Computed values

Calculations on WC (P213) with rSCAN yield a calculated E_gap of 0.0 eV. When WC (P-6m2) is measured, the band gap is 0 eV (a metal, no gap). With r²SCAN, we obtain for hexagonal lanthanum oxide (P-3m1, trigonal) a calculated E_gap of 4.2 eV. Experiment gives it a band gap of 5.4 eV (single crystal, optical absorption edge). Calculations on As₂SSe₂ (R-3m, rhombohedral) with HSE06+D3 yield a calculated E_gap of 1.0 eV. In experiments on As2SSe2 (amorphous), the optical gap is 1.94 eV. Calculations on TaIrCo₄ (F-43m, cubic) (-0.75% biaxial strain parallel to (001)) with PBEsol+DMFT yield a calculated E_gap of 0.0 eV. Calculations on NaMgAsI₆ (P312, trigonal) with AM05 yield a calculated E_gap of 2.2 eV. With HSE, we obtain for Mo5CrN6 (C2/m) a calculated E_gap of 0.0 eV. With B3LYP, we obtain for Sn2BeCd3Se6 (P3m1) a calculated E_gap of 1.3 eV. With r2SCAN+SOC, we obtain for CaYLi₂Sn₂ (P-3m1, trigonal) a calculated E_gap of 0.0 eV. Calculations on nitrogen (P6₃/mmc, hexagonal) (-2% biaxial strain parallel to (0001)) with DD-r2SCANH yield a calculated E_gap of 14.4 eV. In the lab, N2 (Pa-3) shows an optical gap of 8.5 eV (film, 6 K, VUV absorption). Calculations on Au₄Sn₂BiSb (Cccm, orthorhombic) with LDA yield a calculated E_gap of 0.0 eV. Calculations on GeCl₂F₃I (Cmce, orthorhombic) with r2SCAN+D3(BJ) yield a calculated E_gap of 2.3 eV. With WC, we obtain for In₃AlP₃As (P3m1, trigonal) a calculated E_gap of 0.5 eV. Calculations on BaAl₂In₂O₇ (P6₃/m, hexagonal) (at p = 4.5 GPa) with HSE yield a calculated E_gap of 4.9 eV. Calculations on TlCuGa2Te4 (I-42m) with r²SCAN yield a calculated E_gap of 0.0 eV. With GGA-PBEsol, we obtain for Cs₃SF (Pm-3m, cubic) (at the lattice parameters of Rb₃SF) a calculated E_gap of 2.5 eV. With HSE, we obtain for Ag2CdSiS2Se2 (C2) (+0.8% biaxial strain in the (001) plane) a calculated E_gap of 1.7 eV.